According to PET-OMat-S+D3(BJ) (machine-learned potential), orthorhombic bismuth trisulfide has a lowest optical phonon at the zone centre (negative if imaginary) of 35.80 cm⁻¹.
At the DFT (r2SCAN) level, ScZr2N3 in #164 (constrained to the YZr2N3 lattice) shows a lowest optical phonon at the zone centre (negative if imaginary) of 120.1 cm⁻¹.
At the DFT (PBEsol) level, rhombohedral cadmium metastannate (under biaxial strain of +2.4% in the (10-10) plane, other dimensions fixed) shows a lowest optical phonon at the zone centre (negative if imaginary) of 90.04 cm⁻¹.
According to DFT (PBEsol), Ti2Co3Cu in #166 has a lowest optical phonon at the zone centre (negative if imaginary) of -84.24 cm⁻¹.
According to DFT (PBEsol), inverse perovskite Ti3InN ((001)-plane biaxial strain: +1%) has a lowest optical phonon at the zone centre (negative if imaginary) of 165.6 cm⁻¹.
According to DFT (r2SCAN), InGaPSb in #160 has a lowest optical phonon at the zone centre (negative if imaginary) of 32.42 cm⁻¹.
At the DFT (PBEsol) level, ordered Ga0.5Al0.5N in #8 (+2.25% [100] uniaxial strain) shows a lowest optical phonon at the zone centre (negative if imaginary) of 151.3 cm⁻¹, a mean electronic relative permittivity of 5.222 and a long-wavelength refractive index (mean over directions) of 2.285. Experiment gives Ga0.5Al0.5N (alloy, P63mc) an electronic permittivity of 4.4 (film, in the basal plane, infrared ellipsometry).
At the DFT (PBEsol) level, VTiCN in #160 shows a lowest optical phonon at the zone centre (negative if imaginary) of 198.5 cm⁻¹.
At the DFT (PBEsol) level, elpasolite Cs2KGaF6 shows a lowest optical phonon at the zone centre (negative if imaginary) of 60.97 cm⁻¹.
According to DFT (PBEsol), Sn2Ge2S3Se in Cm has a lowest optical phonon at the zone centre (negative if imaginary) of 55.24 cm⁻¹.
According to DFT (PBEsol), MgHgBeS3 in #44 ((001)-plane biaxial strain: -4.5%) has a lowest optical phonon at the zone centre (negative if imaginary) of 24.27 cm⁻¹.
According to hybrid DFT (HSE06), YIr2Ga2 in I4/mmm has a lowest optical phonon at the zone centre (negative if imaginary) of 96.14 cm⁻¹.
At the DFT (r2SCAN) level, Cd2Hg2ZnS5 in #119 ((001)-plane biaxial strain: -0.5%) shows a lowest optical phonon at the zone centre (negative if imaginary) of 23.75 cm⁻¹.
According to PET-OMat-S (machine-learned potential), CaLaPd2Sb2 in #164 has a lowest optical phonon at the zone centre (negative if imaginary) of 39.18 cm⁻¹.
According to MACE-MPA-0 (machine-learned potential), Mg2Pb4S5Se in #25 has a lowest optical phonon at the zone centre (negative if imaginary) of -126.2 cm⁻¹.
At the HISS level, silicon disulfide in #33 shows a lowest optical phonon at the zone centre (negative if imaginary) of 95.44 cm⁻¹.
At the DFT (r2SCAN) level, Ga2Al3P2Sb3 in #160 (under 6 GPa) shows a lowest optical phonon at the zone centre (negative if imaginary) of 35.81 cm⁻¹.
At the DFT (r2SCAN) level, MnCoNi4 in Pmm2 (at 5 GPa) shows a lowest optical phonon at the zone centre (negative if imaginary) of 102.9 cm⁻¹.
According to HISS, MnZnSn in P4/nmm (remark: not the ground state) has a lowest optical phonon at the zone centre (negative if imaginary) of 67.04 cm⁻¹.
According to DFT (PBEsol), ordered Ga0.2Al0.8Sb in #82 has a lowest optical phonon at the zone centre (negative if imaginary) of 71.88 cm⁻¹.
At the PET-OMAD-S (machine-learned potential) level, CdMg3Se2STe in Cm shows a lowest optical phonon at the zone centre (negative if imaginary) of 46.59 cm⁻¹.
According to DFT (r2SCAN), LaAuGa6 in #123 ((100)-plane biaxial strain: -1%) has a lowest optical phonon at the zone centre (negative if imaginary) of 48.44 cm⁻¹.
According to PET-OMat-S (machine-learned potential), AgSbSe in #31 has a lowest optical phonon at the zone centre (negative if imaginary) of 36.31 cm⁻¹.
According to MEAM (force field), Ti3Pd5 in #123 ((110)-plane biaxial strain: -0.8%) has a lowest optical phonon at the zone centre (negative if imaginary) of 79.45 cm⁻¹.